DFT results

Calculations on willemite-II trisilicon tetranitride with DFT-PBE yield a calculated lowest direct band-gap energy E_dir of 4.213 eV. As measured, Si3N4 (γ, spinel, Fd-3m) has a band gap of 5.05 eV (direct).
Calculations on cubic BaSrTiZrO6 [F-43m, no. 216] with DFT-PBE yield a calculated lowest direct band-gap energy E_dir of 2.274 eV.
Calculations on rhombohedral Mg5Zn3O8 [R3m, no. 160] (+1% biaxial strain in the (0001) plane, other dimensions held) with AM05 yield a calculated lowest direct band-gap energy E_dir of 1.803 eV.
With DFT-PBEsol, we obtain for monoclinic Rb2AgPO4 [P21/m, no. 11] a calculated lowest direct band-gap energy E_dir of 2.172 eV.
With PBE+D3(BJ), we obtain for W3MoSe4Te3S [Pm] a calculated lowest direct band-gap energy E_dir of 0.811 eV.
Calculations on Pb5SSe2Te2 [R3m] (+1.2% biaxial strain in the (0001) plane) with LAK yield a calculated lowest direct band-gap energy E_dir of 1.029 eV.
Calculations on LaScO3 [P3m1] with DFT-PBEsol yield a calculated lowest direct band-gap energy E_dir of 3.770 eV. Measurements on LaScO3 (Pnma) find a band gap of 6.0 eV (onset of optical conductivity).
With PBE+D3, we obtain for zinc-blende CdS [F-43m] a calculated lowest direct band-gap energy E_dir of 1.092 eV. In the lab, it shows a band gap of 2.5 eV (cubic, direct).
Calculations on rhombohedral Pb3CdSSe3 [R3m, no. 160] (+2% biaxial strain in the (0001) plane, other dimensions held) with DFT-HSE06 yield a calculated lowest direct band-gap energy E_dir of 0.963 eV.
With DFT (LDA), we obtain for monoclinic GeSi2O6 [C2, no. 5] (+1.5% biaxial strain in the (100) plane, other dimensions held) a calculated lowest direct band-gap energy E_dir of 4.304 eV.
Calculations on cubic barium zirconium oxide [Pm-3m, no. 221] (-1% uniaxial strain along [111]) with HSE06@PBE yield a calculated lowest direct band-gap energy E_dir of 5.199 eV. As measured, unstrained BaZrO3 (cubic perovskite, Pm-3m) has a smallest direct gap of 5.3 eV (Gamma-Gamma).
With r²SCAN0, we obtain for Na3V6N11 [P4bm] (+3.6% biaxial strain in the (100) plane, other dimensions held) a calculated lowest direct band-gap energy E_dir of 2.795 eV.
With HSE06@PBE, we obtain for BaZrSn2O7 [Imma] (on the lattice of BaZrGe2O7) a calculated lowest direct band-gap energy E_dir of 4.793 eV.
With DFT-PBEsol, we obtain for monoclinic AlInGa2Zn2O8 [Pm, no. 6] (-0.5% uniaxial strain along [100]) a calculated lowest direct band-gap energy E_dir of 1.479 eV.
Calculations on α-quartz SiO2 [P3221] with r²SCANh yield a calculated lowest direct band-gap energy E_dir of 7.686 eV. As measured, SiO2 (P42/mnm) has an optical gap of 8.75 eV (single crystal, 290 K, optical absorption threshold).
Calculations on tetragonal titanyl fluoride (TiOF2) [P4/mmm, no. 123] with DFT-PBE yield a calculated lowest direct band-gap energy E_dir of 2.166 eV.
Calculations on Hf3ZrSe8 [Amm2] (-0.5% biaxial strain in the (001) plane) with AM05 (remark: doubtful: the gap is so narrow that the bands may be crossed or inverted) yield a calculated lowest direct band-gap energy E_dir of 0.220 eV.
Calculations on Li2Si2O5 [Ccc2] (+2% biaxial strain in the (001) plane) with HSE06@PBE yield a calculated lowest direct band-gap energy E_dir of 7.095 eV.
With DFT-PBEsol, we obtain for Sn2Si3Ge5 [Imm2] a calculated lowest direct band-gap energy E_dir of 0.313 eV.
Calculations on Al2O3 [R-3] (+4.5% shear strain between [1-100] and [0001]) with B3LYP yield a calculated lowest direct band-gap energy E_dir of 8.081 eV. When unstrained Al2O3 (sapphire, R-3c) is measured, the band gap is 8.86 eV (perpendicular orientation).
With DFT (LDA), we obtain for monoclinic TiGeO4 [P21/c, no. 14] a calculated lowest direct band-gap energy E_dir of 1.391 eV.
With DFT (LDA), we obtain for rock-salt NaBr [Fm-3m] a calculated lowest direct band-gap energy E_dir of 4.064 eV. In experiments on NaBr (Fm-3m), the band gap is 7.5 eV (NaCl structure).
With DFT-HSE06, we obtain for diamond cubic elemental silicon [Fd-3m, no. 227] a calculated lowest direct band-gap energy E_dir of 3.370 eV. Measurements on it find a smallest direct gap of 3.5 eV (approximate value).
Calculations on Hf2SSe3 [P3m1] with LDA (VWN) yield a calculated lowest direct band-gap energy E_dir of 1.094 eV. As measured, Hf2SSe3 (alloy, P-3m1) has a band gap of 1.35 eV (300 K, optical absorption edge).